First-principles data

Task: estimate the BLYP result for Co3Pd [#12].
Answer: cell volume per atom 12.8 Å3/atom

Q: What does DFT (PBEsol) give for NbP [P-6m2] (remark: without LO-TO splitting)?
A: The highest Γ-point phonon frequency is 370 1/cm.
Measurements on NbP (I41md) find a highest zone-centre phonon of 391 cm⁻¹ (single crystal, Raman at room temperature).

Q: What does DFT-LDA give for Si3CGe2 [P3m1]?
A: The bulk modulus B is 100 GPa.

Q: What does PW91 give for Ga7AsSb6 [R3m] (remark: doubtful: it includes the strain energy of another functional's geometry)?
A: The formation energy is -0.17 eV/atom.